Q: What does LDA give for KInO2 [R-3m]?
A: The volume is 17 Å³/atom.

Task: estimate the PBEsol result for Sn2Ge2SeTe3 [Cm, no. 8] (+1.5% shear strain between [010] and [001]).
Answer: calculated band gap 0.2 eV

Task: estimate the PET-OMAD-S (machine-learned potential) result for NbSc2Sb [Ama2, no. 40] (remark: without LO-TO splitting).
Answer: highest zone-center phonon frequency 291 cm-1

Task: estimate the HSE06 result for ZnHg4SeTe4 [Cm, no. 8].
Answer: calculated smallest direct gap 0.276 eV

Task: estimate the HSEsol result for SnCoAu2 [F-43m, no. 216] (remark: doubtful: it includes the strain energy of another functional's geometry).
Answer: energy relative to the P4/mmm structure -112.0 meV/atom

Q: What does PBEsol give for YCrO3 [Pnma] (-0.8% uniaxial strain along [100]) (remark: not the ground state)?
A: The net magnetic moment is 0.6 μB/atom.

Task: estimate the PBEsol result for α-quartz SiO2.
Answer: onset of strong absorption (10 per μm) 7.505 eV, reflectance at 589 nm 5.391 %, refractive index at 589 nm 1.605, extinction coefficient at 589 nm 0.000, refractive index at 193 nm 1.812 and extinction coefficient at 193 nm 0.001
Experiment gives it a refractive index of 1.544 (quartz, at 589 nm, birefringent).

Q: What does HSE06 give for TlSbF6 [R-3m, no. 166] (started as R-3m)?
A: The calculated band gap is 6.0 eV.

Task: estimate the HSE06 result for ReAg3F7 [Cm, no. 8].
Answer: net magnetic moment 0.3 μB/atom

Q: What does HSE06 give for SnSc4SiS2 [I-4m2, no. 119]?
A: The formation energy is -1.3 eV/atom.

Q: What does TASK give for Bi2CdSr2 [Cmc2_1, no. 36]?
A: The calculated smallest direct gap is 0.914 eV.

Task: estimate the LDA result for Li2Ba2PBi [P-6m2, no. 187].
Answer: calculated band gap 0.6 eV

Q: What does HSE06 give for SiS2 [C2/m, no. 12]?
A: The calculated smallest direct gap is 1.773 eV.

Q: What does PBEsol give for FeTiN [P4/nmm, no. 129] (spins up-up-down-down)?
A: The density of states within about 0.4 eV of the Fermi level is 0.758 states/eV per atom, the largest spin moment on one atom is 1.738 μB and the energy relative to the parallel start is 123.3 meV per Fe atom.

Task: estimate the r2SCAN result for ZnMn3Ca4 [Pmm2, no. 25] (at 4.5 GPa).
Answer: density of states within about 0.2 eV of the Fermi level 0.849 states/eV per atom, spin polarisation near the Fermi level -34.16 % and largest spin moment on one atom 4.005 μB

Q: What does MGGAC give for HgPd4O8 [R-3m, no. 166] (on the lattice of Pd4ZnO8)?
A: The calculated band gap is 0.0 eV.

Q: What does rVV10 give for beta-InSe (+2% uniaxial strain along [0001], other dimensions held) (remark: without LO-TO splitting)?
A: The highest zone-center phonon frequency is 210 cm-1.
In experiments on unstrained InSe (P63/mmc), the highest zone-centre phonon is 227 cm⁻¹ (micro-Raman at room temperature).

Q: What does BEEF-vdW give for VPbO3 [P2_1/m, no. 11]?
A: The calculated band gap is 0.6 eV.

Task: estimate the PBEsol result for B5Al2As3Sb4 [R3m, no. 160].
Answer: density of states within about 0.4 eV of the Fermi level 0.269 states/eV per atom

Task: estimate the r2SCAN result for GaZr3N [Cmcm, no. 63] (-1% uniaxial strain along [001]).
Answer: calculated band gap 0.0 eV

Task: estimate the LAK result for Tl2NbSCl5 [I4mm].
Answer: mean electron effective mass 1.68 m_e

Q: What does PBEsol give for TaAlN2O [P4mm, no. 99] (at 10 GPa)?
A: The elastic constant C13 is 125.3 GPa, the elastic constant C33 is 142.8 GPa, the elastic constant C44 is 31.02 GPa, the Poisson's ratio (Hill average) is 0.323, the longitudinal speed of sound in a polycrystal is 5.894 km/s and the transverse speed of sound in a polycrystal is 3.014 km/s.

Q: What does r2SCAN give for Bi2O2Se [I4/mmm, no. 139] (+2.25% shear strain between [001] and [100])?
A: The energy relative to the unstrained cell is 0.267 meV/atom and the shear stress is 0.224 GPa.

Task: estimate the HSE06 result for Lu3Ca3As2PS3 [Cm, no. 8].
Answer: density 5.505 g/cm³, mean distance to the nearest neighbour 2.797 Å, lattice constant a 6.962 Å, lattice constant b 12.06 Å, lattice constant c 7.022 Å and β of the conventional cell 109.3 °